DFT results

Compound & Space group & System & Functional & Result & expt. \\
\hline
S$_{8}$Ta$_{3}$W & Imm2, orthorhombic & ε$_{biax}$ = -2.4% in the (010) plane & PBE+D3(BJ) & lattice constant a 3.190 Å; lattice constant b 23.63 Å; lattice constant c 5.528 Å; density 7.838 g/cm³; mean distance to the nearest neighbour 2.428 Å; shortest distance from S to its first shell of neighbours 2.409 Å & - \\
cubic perovskite O$_{3}$SrTi & - & ε = +2.25% along [111], all other strain components zero & r²SCAN & calculated smallest direct gap 2.458 eV & unstrained O3SrTi (Pm-3m): smallest direct gap 3.85 eV (spectroscopic ellipsometry at room temperature) \\